In experiments on SiO2 (P41212), the shear modulus is 39.1 GPa (α-cristobalite, 298 K, Voigt-Reuss-Hill average), the Young's modulus is 65.2 GPa (Hill average of Brillouin-scattering elastic constants), the C11 is 59.4 GPa (single crystal, Brillouin scattering), the C12 is 3.8 GPa (Brillouin scattering), the C13 is -4.4 GPa (Brillouin scattering) and the C33 is 42.4 GPa (single crystal, Brillouin scattering). We ran GGA-PBEsol on alpha-cristobalite silicon dioxide (P41212, No. 92) and found that its Hill-averaged shear modulus G_H is 39.79 GPa, its VRH Young's modulus is 61.21 GPa, its elastic stiffness constant C11 is 52.39 GPa, its elastic stiffness constant C12 is 2.93 GPa, its elastic stiffness constant C13 is -7.13 GPa and its elastic stiffness constant C33 is 45.21 GPa. We ran GGA-PBEsol on Mg2SnSiO6 (C2/m) and found that its Hill-averaged shear modulus G_H is 53.01 GPa, its VRH Young's modulus is 144.0 GPa, its max. Γ phonon freq. (computed cell) is 732.3 cm⁻¹, its Poisson's ratio from the Hill-averaged bulk and shear moduli is 0.358, its v_L (polycrystal) is 6.877 km/s and its S-wave velocity of the polycrystalline material is 3.232 km/s. We ran MACE-MPA-0+D3(BJ) (machine-learned potential) on SrZnOTe (Cmc21, No. 36) and found that its Hill-averaged shear modulus G_H is 25.53 GPa, its VRH Young's modulus is 65.71 GPa, its Poisson's ratio from the Hill-averaged bulk and shear moduli is 0.287, its v_L (polycrystal) is 3.997 km/s, its S-wave velocity of the polycrystalline material is 2.184 km/s and its θ_D from the mean sound velocity is 254.9 K. We ran GGA-PBEsol on ordered Ga0.5In0.5As0.5P0.25Sb0.25 (P2, No. 3) and found that its Hill-averaged shear modulus G_H is 31.14 GPa, its VRH Young's modulus is 79.50 GPa, its Poisson's ratio from the Hill-averaged bulk and shear moduli is 0.277, its Vickers hardness H_V from an empirical formula is 4.702 GPa, its v_L (polycrystal) is 4.345 km/s and its S-wave velocity of the polycrystalline material is 2.414 km/s. When Ca4O3F2 (C2/m, No. 12) is calculated with GGA-PBEsol, the Hill-averaged shear modulus G_H is 43.72 GPa, the VRH Young's modulus is 111.5 GPa, the Poisson's ratio from the Hill-averaged bulk and shear moduli is 0.275, the v_L (polycrystal) is 6.825 km/s and the S-wave velocity of the polycrystalline material is 3.804 km/s. When Ti4GeC2S (P-6m2, No. 187) is calculated with PET-OMat-S (machine-learned potential), the Hill-averaged shear modulus G_H is 112.5 GPa, the VRH Young's modulus is 273.9 GPa, the elastic stiffness constant C11 is 297.7 GPa, the elastic stiffness constant C12 is 92.09 GPa, the elastic stiffness constant C13 is 94.22 GPa and the elastic stiffness constant C33 is 299.2 GPa. When Cs2ZnSi (Cmcm) is calculated with SevenNet-l3i5 (machine-learned potential), the Hill-averaged shear modulus G_H is 6.63 GPa, the VRH Young's modulus is 16.94 GPa, the Poisson's ratio from the Hill-averaged bulk and shear moduli is 0.278, the v_L (polycrystal) is 2.337 km/s, the S-wave velocity of the polycrystalline material is 1.296 km/s and the θ_D from the mean sound velocity is 128.1 K. We ran MACE-MPA-0+D3(BJ) (machine-learned potential) on silver dicyanamide (Cmcm, No. 63) (remark: doubtful: it relaxed to a cell whose proportions differ from the given one's by over 8%) and found that its Hill-averaged shear modulus G_H is 6.36 GPa, its VRH Young's modulus is 17.19 GPa, its Poisson's ratio from the Hill-averaged bulk and shear moduli is 0.351, its v_L (polycrystal) is 2.967 km/s, its S-wave velocity of the polycrystalline material is 1.422 km/s and its θ_D from the mean sound velocity is 191.8 K. When Sr2Ir3Ge (R-3m, No. 166) is calculated with SevenNet-l3i5 (machine-learned potential), the Hill-averaged shear modulus G_H is 43.86 GPa, the VRH Young's modulus is 117.1 GPa, the elastic stiffness constant C11 is 187.2 GPa, the elastic stiffness constant C12 is 94.04 GPa, the elastic stiffness constant C13 is 78.54 GPa and the elastic stiffness constant C33 is 188.1 GPa. When YZrP2 (R-3m, No. 166) is calculated with PET-OMAD-S (machine-learned potential), the Hill-averaged shear modulus G_H is 66.63 GPa, the VRH Young's modulus is 167.8 GPa, the elastic stiffness constant C11 is 197.1 GPa, the elastic stiffness constant C12 is 60.66 GPa, the elastic stiffness constant C13 is 87.23 GPa and the elastic stiffness constant C33 is 180.1 GPa. We ran PET-MAD-S 1.6 (machine-learned potential) on Li6BiSb (P4/mmm, No. 123) (SL with (m, n) = (1, 1)) and found that its Hill-averaged shear modulus G_H is 23.76 GPa, its VRH Young's modulus is 56.55 GPa, its Poisson's ratio from the Hill-averaged bulk and shear moduli is 0.190, its v_L (polycrystal) is 3.808 km/s, its S-wave velocity of the polycrystalline material is 2.356 km/s and its θ_D from the mean sound velocity is 294.9 K. When ordered LiMgAl0.5Ga0.5O3 (C2, No. 5) is calculated with MACE-MPA-0 (machine-learned potential), the Hill-averaged shear modulus G_H is 106.7 GPa, the VRH Young's modulus is 257.7 GPa, the Poisson's ratio from the Hill-averaged bulk and shear moduli is 0.208, the v_L (polycrystal) is 8.549 km/s, the S-wave velocity of the polycrystalline material is 5.191 km/s and the θ_D from the mean sound velocity is 823.4 K. When ordered LiInS1.5Se0.5 (C2, No. 5) is calculated with PET-MAD-S 1.6 (machine-learned potential), the Hill-averaged shear modulus G_H is 17.40 GPa, the VRH Young's modulus is 45.42 GPa, the Poisson's ratio from the Hill-averaged bulk and shear moduli is 0.305, the v_L (polycrystal) is 4.108 km/s, the S-wave velocity of the polycrystalline material is 2.175 km/s and the θ_D from the mean sound velocity is 252.2 K. When strontium orthosilicate (I4/mmm, No. 139) is calculated with rigid-ion Morse (force field), the Hill-averaged shear modulus G_H is 54.21 GPa, the VRH Young's modulus is 143.1 GPa, the elastic stiffness constant C11 is 162.1 GPa, the elastic stiffness constant C12 is 103.5 GPa, the elastic stiffness constant C13 is 116.3 GPa and the elastic stiffness constant C33 is 210.9 GPa. When ordered KLiTe0.75Se0.25 (Pm, No. 6) is calculated with PET-OMAD-S (machine-learned potential), the Hill-averaged shear modulus G_H is 13.88 GPa, the VRH Young's modulus is 34.32 GPa, the max. Γ phonon freq. (computed cell) is 309.3 cm⁻¹, the enthalpy of mixing ΔH_mix from the Pnma end members KLiTe and KLiSe is 8.272 meV/atom, the Poisson's ratio from the Hill-averaged bulk and shear moduli is 0.236 and the v_L (polycrystal) is 3.472 km/s. When TaVN2 (Cmc21, No. 36) is calculated with GGA-PBEsol, the Hill-averaged shear modulus G_H is 249.1 GPa, the VRH Young's modulus is 605.9 GPa, the Poisson's ratio from the Hill-averaged bulk and shear moduli is 0.216, the v_L (polycrystal) is 7.816 km/s, the S-wave velocity of the polycrystalline material is 4.702 km/s and the θ_D from the mean sound velocity is 729.0 K. When Sc2Se3 (C2/m) is calculated with MACE-MPA-0+D3(BJ) (machine-learned potential), the Hill-averaged shear modulus G_H is 28.70 GPa, the VRH Young's modulus is 73.06 GPa, the Poisson's ratio from the Hill-averaged bulk and shear moduli is 0.273, the v_L (polycrystal) is 4.447 km/s, the S-wave velocity of the polycrystalline material is 2.485 km/s and the θ_D from the mean sound velocity is 288.1 K. We ran PET-MAD-S 1.6 (machine-learned potential) on zinc metatitanate (Cmc21, No. 36) and found that its Hill-averaged shear modulus G_H is 73.83 GPa, its VRH Young's modulus is 192.8 GPa, its relative energy vs. the R-3 polymorph is 55.32 meV/atom, its Poisson's ratio from the Hill-averaged bulk and shear moduli is 0.306, its v_L (polycrystal) is 7.206 km/s and its S-wave velocity of the polycrystalline material is 3.810 km/s. We ran PET-OMat-S (machine-learned potential) on CuInSn (P4/nmm) and found that its Hill-averaged shear modulus G_H is 19.38 GPa, its VRH Young's modulus is 52.18 GPa, its elastic stiffness constant C11 is 82.39 GPa, its elastic stiffness constant C12 is 50.23 GPa, its elastic stiffness constant C13 is 38.54 GPa and its elastic stiffness constant C33 is 89.70 GPa. When AgZnSbO4 (I-4, No. 82) is calculated with GGA-PBEsol, the Hill-averaged shear modulus G_H is 9.36 GPa, the VRH Young's modulus is 26.57 GPa, the elastic stiffness constant C11 is 66.36 GPa, the elastic stiffness constant C12 is 53.34 GPa and the elastic stiffness constant C13 is 51.88 GPa. We ran PET-OMat-S (machine-learned potential) on Ta2WGeSi5 (C2, No. 5) and found that its Hill-averaged shear modulus G_H is 127.6 GPa, its VRH Young's modulus is 311.5 GPa, its Poisson's ratio from the Hill-averaged bulk and shear moduli is 0.221, its v_L (polycrystal) is 6.097 km/s, its S-wave velocity of the polycrystalline material is 3.651 km/s and its θ_D from the mean sound velocity is 491.8 K. We ran PET-OMat-S (machine-learned potential) on ScMoCr4 (F-43m) and found that its Hill-averaged shear modulus G_H is 67.11 GPa, its VRH Young's modulus is 180.5 GPa, its elastic stiffness constant C11 is 270.9 GPa, its elastic stiffness constant C12 is 155.1 GPa, its elastic stiffness constant C44 is 74.07 GPa and its Poisson's ratio from the Hill-averaged bulk and shear moduli is 0.345. We ran PET-MAD-S 1.6 (machine-learned potential) on Fr2KYCl6 (Fm-3m, No. 225) and found that its Hill-averaged shear modulus G_H is 6.29 GPa, its VRH Young's modulus is 16.78 GPa, its elastic stiffness constant C11 is 40.24 GPa, its elastic stiffness constant C12 is 5.12 GPa, its elastic stiffness constant C44 is 2.63 GPa and its Poisson's ratio from the Hill-averaged bulk and shear moduli is 0.334. When Pt3Te2 (R32, No. 155) is calculated with PET-OMat-S (machine-learned potential), the Hill-averaged shear modulus G_H is 31.45 GPa, the VRH Young's modulus is 86.02 GPa, the elastic stiffness constant C11 is 155.7 GPa, the elastic stiffness constant C12 is 94.30 GPa, the elastic stiffness constant C13 is 77.28 GPa and the elastic stiffness constant C33 is 166.7 GPa.